Simulation summary

Within GFN1-xTB (tight binding), WMoS₃Se (space group P3m1, No. 156) (strained +4.5% in shear between [1-100] and [11-20]) is found to have a strain-induced change in total energy of 7.635 meV atom⁻¹ and a stress in shear of 3.059 GPa. TaSn₃Se₅Te₃ (space group Pm, No. 6) was studied in LDA, where its E_f equals -0.2 eV per atom. When unstrained ZnS (zincblende, F-43m) is measured, the band gap is 3.68 eV (300 K). cubic zinc sulfide (uniaxial strain ε = +1.6% along [111]) was studied in HSE06, where its computed direct band gap equals 3.072 eV. BaSnTi2O6 (space group P4/mmm) was studied in PBE (remark: doubtful), where its directionally averaged hole effective mass (harmonic mean) equals 0.851 mₑ. As measured, BiTe (P-3m1) has a formation enthalpy of -34 kJ/mol (298 K, EMF of concentration cells). tsumoite (bismuth monotelluride) was studied in PET-MAD-S 1.6 (machine-learned potential) (remark: doubtful: it includes the strain energy of another functional's geometry), where its E_f equals -0.2 eV per atom. In₅AlP₆ (space group Cm, No. 8) (uniaxial strain ε = +3% along [001]) was studied in RPBE, where its CBM effective mass equals 0.08 mₑ. Within rSCAN, TaP (tantalum phosphide) (space group P-6m2, No. 187) is found to have an electronic DOS in a window of about ±0.2 eV centered on the Fermi energy of 0.145 states/eV per atom. Within PBE+D3, CdI2-type SiS2 (space group P-3m1) is found to have an energy per atom referenced to the Ibam structure of 79.02 meV atom⁻¹. In3GaO6 (space group R3) was studied in PBEsol, where its CBM effective mass equals 0.16 mₑ. Within PBEsol, RuCo₃Si₈ (space group Cmmm, No. 65) (-1.5% (001) biaxial strain) is found to have an electronic DOS in a window of about ±0.4 eV centered on the Fermi energy of 0.385 states/eV per atom and a half-trace of the in-plane stress tensor (compression negative) of -4.145 GPa. Within PBE, Sc2GeSiO7 (space group Cm) (+3% biaxial strain in the (001) plane) is found to have a computed bandgap energy of 4.3 eV. Within PBEsol, CaMg4Y (space group P-6m2) (+1.6% biaxial strain in the (0001) plane, other dimensions held) is found to have an electronic DOS in a window of about ±0.4 eV centered on the Fermi energy of 0.848 states/eV per atom, a strain-induced change in total energy of 3.584 meV atom⁻¹ and a half-trace of the in-plane stress tensor (compression negative) of 1.359 GPa.